{"formula": "silver hydrogen fluoride (AgHF2)", "sg": "R-3m", "xc": "DFT (PBEsol)", "remark": "doubtful; without LO-TO splitting", "highest phonon wavenumber at q = 0 (without LO–TO splitting) [cm^-1]": 1721}
{"formula": "SnMg6P", "sg": "Amm2", "xc": "PET-OMat-S (machine-learned potential)", "remark": "without LO-TO splitting", "highest phonon wavenumber at q = 0 (without LO–TO splitting) [cm^-1]": 305}
{"formula": "alpha-germanium monotelluride", "sg": "R3m", "case": "(10-10) plane strained biaxially by -2.4%", "xc": "DFT (PBEsol)", "remark": "without LO-TO splitting", "highest phonon wavenumber at q = 0 (without LO–TO splitting) [cm^-1]": 131, "experiment": "unstrained GeTe (rhombohedral, R3m): highest zone-centre phonon = 122 cm⁻¹ (A1 mode, Raman)"}
{"formula": "3C-SiC", "sg": "F-43m", "case": "-3% biaxial strain in the (001) plane", "xc": "SCAN", "remark": "without LO-TO splitting", "highest phonon wavenumber at q = 0 (without LO–TO splitting) [cm^-1]": 836, "experiment": "unstrained SiC (3C (zinc blende), F-43m): highest zone-centre phonon = 797.5 cm⁻¹ (292 K, FTIR reflectance)"}
{"formula": "B2NP", "sg": "P-6m2", "xc": "PET-MAD-S 1.6+D3(BJ) (machine-learned potential)", "remark": "without LO-TO splitting", "highest phonon wavenumber at q = 0 (without LO–TO splitting) [cm^-1]": 1391}
{"formula": "ordered Sn0.5Si0.5C", "sg": "P3m1", "xc": "PET-OMat-S (machine-learned potential)", "remark": "without LO-TO splitting", "highest phonon wavenumber at q = 0 (without LO–TO splitting) [cm^-1]": 864}
{"formula": "GeHfO4", "sg": "F-43m", "xc": "r2SCAN+D3(BJ)-ATM", "remark": "without LO-TO splitting", "highest phonon wavenumber at q = 0 (without LO–TO splitting) [cm^-1]": 1037}
{"formula": "tetragonal stannous oxide", "case": "(001) plane strained biaxially by +0.5%", "xc": "r2SCAN+rVV10", "remark": "without LO-TO splitting", "highest phonon wavenumber at q = 0 (without LO–TO splitting) [cm^-1]": 470}
{"formula": "SnSiGe", "sg": "Cm", "case": "(100) plane strained biaxially by +0.8%", "xc": "DFT (PBE)", "remark": "without LO-TO splitting", "highest phonon wavenumber at q = 0 (without LO–TO splitting) [cm^-1]": 373}
{"formula": "AuPd3", "sg": "Pm-3m", "case": "same cell size and shape as Ag3Au", "xc": "DFT (PBE)", "remark": "without LO-TO splitting", "highest phonon wavenumber at q = 0 (without LO–TO splitting) [cm^-1]": 139}
{"formula": "zinc-blende Si0.5Ge0.5", "sg": "F-43m", "xc": "r2SCAN meta-GGA", "remark": "without LO-TO splitting", "highest phonon wavenumber at q = 0 (without LO–TO splitting) [cm^-1]": 418, "experiment": "Si0.5Ge0.5 (diamond-type random alloy, Fd-3m): highest zone-centre phonon = 490 cm⁻¹ (film, 300 K, Raman scattering)"}
{"formula": "AlInO3", "sg": "P6_3/mmc", "xc": "PET-OMAD-S (machine-learned potential)", "remark": "without LO-TO splitting", "highest phonon wavenumber at q = 0 (without LO–TO splitting) [cm^-1]": 749}